DFT results

PBEsol gives a (001)-oriented surface of FeB-type titanium monosilicide (space group Pnma) (9.9 Å thick film) a surface energy of 2.70 J/m2.
PBE gives Si substituting for In (site 3 of 3) in In5P3Bi2 (space group I-4m2) (20% Si) a density of states within about 0.4 eV of the Fermi level of 0.141 states/eV per atom.
revPBE+D3(BJ) predicts that a (11$\bar{2}$0)-oriented surface of rhombohedral InBAs$_{2}$ (space group R3m) (3.8 Å thick film) has an ionization energy of 5.14 eV.
HSE06@PBE predicts that a two-dimensional structure of orthorhombic germanium selenide (2-layer stack) has an electron affinity of 3.30 eV. Measurements on GeSe (Pnma) find an electron affinity of 4.27 eV (ionisation energy less the band gap).
PBE gives a neutral Mg-site vacancy in C15b SnCu$_{4}$Mg (relative to the pure elements, supercell of 24 atoms) (remark: doubtful: it includes the strain energy of another functional's geometry) a formation energy of 1.45 eV.
PBE+D3(BJ) gives a two-dimensional structure of hexagonal TiSSe (space group P6$_{3}$mc) (4-layer stack) (remark: doubtful) a work function of 5.49 eV.
r2SCAN predicts that the (10-10) surface of MnNbC2 (space group P63/mmc) (12.2 Å film) (remark: doubtful) has a density of states within about 0.2 eV of the Fermi level of 0.475 states/eV per atom.
HSE06@PBE gives the (001) surface of rock-salt PbTe (space group Fm-3m) (9.6 Å film) an electron affinity of 3.53 eV. Experiment gives PbTe (Fm-3m) an electron affinity of 4.6 eV.